Simulation summary

PBE gives Mn6ZnGaC2 in Fm-3m a theoretical density of 7.19 g/cm³, an energy relative to competing phases of 22 meV atom⁻¹, an E_coh per atom of 4.36 eV per atom and a DOS(E_F) of 0.35 per eV per atom.
Experimentally, Cs2SiP2 (Ibam) has a volume of 32.66 Å³/atom (diffraction). r2SCAN predicts that Cs2SiP2 in #72 has a V/N of 33 Å³ per atom.
PBE0 gives InLiCs2F6 in #225 an E_f of -2.8 eV per atom.
r2SCAN gives Ti2BiNaO6 in #146 a bulk modulus B of 120 GPa.
r2SCAN predicts that In3Ni2Li3 in #122 (nonmagnetic calculation) has a V/N of 15 Å³ per atom.
r2SCAN gives UVC2 in Pnma an energy released on reaction with ice of 2.96 eV per molecule.
r2SCAN gives PdPtSe2 in P42/m an E_f of -0.4 eV per atom.
r2SCAN+rVV10 gives Cr2Mn2Ge2C in I4/mmm a net spin moment of 0.0 μB per atom.
r2SCAN gives AlSrSbTe4 in #51 an E_f of -0.7 eV per atom.
PBEsol predicts that Sn2Co2NbZr in #115 has a V/N of 18 Å³ per atom.
r2SCAN gives LiMnS2 in C2/m a net spin moment of 0.0 μB per atom.
r2SCAN+U predicts that FeNaI2F2 in #98 has an E_f of -1.6 eV per atom.